First-principles data

CsCl-type NiMn / DFT-LDA / average volume per atom: 11 Å^3/atom [experimental value: volume 13.23 Å³/atom (diffraction)]
LaYSc₂O₆ (Pm), at 1.5 GPa / GGA-PBE / average volume per atom: 14 Å^3/atom
B₂NAs (R3m) / PET-MAD-S 1.6 (machine-learned potential) / average volume per atom: 10 Å^3/atom
Ta7Co6 (R-3m) / MACE-MPA-0 (machine-learned potential) / average volume per atom: 14 Å^3/atom